DFT results

Compound & Space group & Theory & Remark & Result & expt. \\
\hline
As$_6$F$_6$ & R$\bar{3}$m & r2SCAN+rVV10 & - & formation energy per atom -1.26 eV atom⁻¹ & - \\
Mg$_2$Sc$_2$O$_5$ & P6$_3$/mmc & DFT-r2SCAN & - & magnetic moment 0.00 μ_B/atom & - \\
Rh$_2$SiSe$_5$ & P$\bar{1}$ & r2SCAN+rVV10 & - & magnetic moment 0.00 μ_B/atom & - \\
NaGaCr2O4 & R3m & r2SCAN+U & the magnetic order is undecided & magnetic moment 0.00 μ_B/atom & - \\
BaMg$_2$Te$_3$ & Cmcm & r2SCAN+rVV10 & - & magnetic moment 0.00 μ_B/atom & - \\
K$_2$Ba$_4$Sr$_2$Cr$_2$ZrTiRu$_4$O$_{24}$ & C2/m & DFT-r2SCAN & - & mean atomic volume 12.5 Å3/atom & - \\
ZrRuP$_2$ & C2/m & r2SCAN+rVV10 & - & formation energy per atom -0.94 eV atom⁻¹ & - \\
ScIn$_5$Al$_6$O$_{18}$ & Pmc2$_1$ & DFT-HSE06 & - & calculated energy band gap 4.42 eV & - \\
CsZr$_3$F$_{13}$ & R$\bar{3}$m & r2SCAN+rVV10 & - & mean atomic volume 15.4 Å3/atom & - \\
TlAgSe & P4/nmm & DFT-r2SCAN & - & mass density 8.37 g/cm3; ΔE vs. competing phases -11 meV/atom; E$_{coh}$ 2.81 eV atom⁻¹ & TlAgSe (TiNiSi type, Pnma): density = 8.93 g/cm³ (X-ray diffraction) \\
NdNiO$_2$ & P4/mmm & DFT-r2SCAN & - & bulk modulus B$_0$ 169 GPa & - \\
Sn3O4 & P21/c & DFT-HSE06 & - & calculated energy band gap 2.49 eV & Sn3O4 (P21/c): band gap = 2.61 eV (nanostructure, diffuse reflectance) \\